* orthorhombic Ca<sub>4</sub>K<sub>4</sub>AsP<sub>3</sub> in Amm2: HSE06 ΔE relative to the I4mm configuration -0.045 meV atom⁻¹
* trigonal Ni<sub>2</sub>CoMo<sub>3</sub>Si<sub>3</sub> in P3m1: r2SCAN average volume per atom 14.2 Å^3/atom
* rhombohedral MgK<sub>2</sub>C<sub>2</sub>O<sub>6</sub> in R-3m: rSCAN enthalpy of formation -2.10 eV atom⁻¹
* tetragonal GaIn<sub>3</sub>Mg<sub>4</sub> in P4/mmm: TPSS enthalpy of formation -0.12 eV atom⁻¹
* trigonal Si<sub>3</sub>C<sub>2</sub>Sn in P3m1: LDA (remark: doubtful: it includes the strain energy of another functional's geometry) enthalpy of formation 0.46 eV atom⁻¹
* monoclinic Cr<sub>10</sub>W in C2/m, +1% biaxial strain parallel to (010), zero out-of-plane strain: HSEsol electronic DOS in a window of about ±0.4 eV centered on the Fermi energy 0.448 states/eV per atom
* tetragonal Cu<sub>2</sub>KRbC<sub>4</sub> in P-4m2: MGGAC calculated band-gap energy 2.20 eV
* monoclinic strontium aluminate, biaxially strained by -1% in the (100) plane: r2SCAN lattice parameter a 5.207 Å, lattice parameter b 8.725 Å, c-axis lattice parameter 8.367 Å, calculated density 3.599 g/cc, average nearest-neighbor distance ⟨d<sub>NN</sub>⟩ 1.858 Å, shortest center-to-vertex distance in the O coordination polyhedron 1.742 Å; vs experiment: SrAl2O4 (P21): a = 8.444, b = 8.822, c = 5.16 Å (298 K, powder diffraction, on the paper's own axes)
* monoclinic Cd<sub>3</sub>Sn<sub>3</sub>S<sub>2</sub>Te<sub>4</sub> in Pm: MACE-MPA-0 (machine-learned potential) enthalpy of formation -0.36 eV atom⁻¹
* YGe2 in Cmcm: MACE-MPA-0 (machine-learned potential) enthalpy of formation -0.64 eV atom⁻¹
* tetragonal CuHfSiP in P4/nmm: MACE-MPA-0 (machine-learned potential) enthalpy of formation -0.65 eV atom⁻¹
* trigonal Al<sub>3</sub>Fe<sub>2</sub> in P-3m1, lattice fixed to that of Fe<sub>2</sub>Ga<sub>3</sub>: TASK electronic DOS in a window of about ±0.2 eV centered on the Fermi energy 0.322 states/eV per atom, spin polarization near the Fermi level -40.63 %, maximum local spin moment 2.431 μB
* Pb3S2Te in P-3m1, P-3m1 order with 17% unlike pairs: mBEEF (remark: doubtful: it includes the strain energy of another functional's geometry) enthalpy of formation -0.49 eV atom⁻¹
* orthorhombic LuNiO<sub>3</sub> (lutetium nickelate) in Pnma, under +6.75% shear between [010] and [100]: HSE12 calculated band-gap energy 0.00 eV
* hexagonal LaSH in P-6m2, at p = 3 GPa: DD-r2SCANH calculated direct gap E<sub>g</sub>,dir 3.632 eV
* tetragonal NiPt<sub>4</sub>Co<sub>4</sub> in I4/mmm: HSE06 calculated band-gap energy 0.00 eV
* hexagonal AlZnTi in P6<sub>3</sub>/mmc, +2% axial strain in the [1-100] direction: r2SCAN strain energy per atom 3.756 meV atom⁻¹, σ<sub>uniaxial</sub> (tensile > 0) 3.857 GPa
* monoclinic HgMg<sub>2</sub>Se<sub>2</sub>Te in Cm: GW (G0W0@r2SCAN) calculated band-gap energy 2.35 eV
* monoclinic Nb<sub>4</sub>Zr in C2/m: PET-OMAD-S (machine-learned potential) bulk modulus K 129 GPa
* orthorhombic MnSr<sub>3</sub>N<sub>3</sub> in Cmcm: LDA net spin moment 0.00 μ_B/atom
* monoclinic Se (selenium) in C2/c, biaxially strained by -0.5% in the (001) plane: r2SCAN+D3(BJ) direction-averaged hole mass m<sub>h</sub> (harmonic mean) 1.456 m_0, strain energy per atom 0.162 meV atom⁻¹, mean in-plane stress (negative in compression) -0.127 GPa; vs experiment: unstrained Se (trigonal, P3121): hole mass 1.4 m_e (density-of-states)
* cubic Ni<sub>4</sub>FeY in F-43m: PBEsol+DMFT maximum long-time d-shell magnetic moment in the paramagnetic phase 2.763 μB, max. d-shell μ<sub>inst</sub> 2.870 μB
* KCdInCl6 in P312, on the lattice of RbCdInCl6: PBEsol second-order elastic constant C<sub>33</sub> 11.81 GPa, second-order elastic constant C<sub>44</sub> 4.27 GPa, Poisson's ratio ν<sub>H</sub> in the Hill approximation 0.300, longitudinal wave speed c<sub>L</sub> in a polycrystal 2.659 km/s, isotropic aggregate V<sub>S</sub> 1.420 km/s, θ<sub>D</sub> from elastic constants 150.4 K
* orthorhombic PdPt<sub>4</sub>Fe<sub>5</sub> in Pmmm: MS1 net spin moment 1.71 μ_B/atom
* C2N2Te4 in P21/c: HSE06+D3(BJ) calculated band-gap energy 1.79 eV
* monoclinic In<sub>5</sub>AgAuPd<sub>5</sub> in Cm: PBEsol average nearest-neighbor distance at the 10-coordinate Pd site 2.765 Å
* Cu2MnI4 in Fmm2, on the lattice of Cu2CoI4: PBEsol maximum local spin moment 4.080 μB
* PtN2 in Pa-3, -1.6% biaxial strain in the (001) plane: HISS calculated direct gap E<sub>g</sub>,dir 3.691 eV
* Sc2MnRh3 in P-3m1: rVV10+SOC calculated band-gap energy 0.00 eV
* Pd3NiAu2 in P4/mmm, spins ferromagnetic: MS-PBEl net spin moment 0.26 μ_B/atom
* cubic Cu<sub>4</sub>I<sub>3</sub>Cl in P-43m, biaxially strained by -0.5% in the (001) plane: optB88-vdW calculated direct gap E<sub>g</sub>,dir 0.970 eV
* monoclinic GaMgF<sub>5</sub> in C2/c, biaxially strained by -2.4% in the (100) plane: HSE06 average volume per atom 11.5 Å^3/atom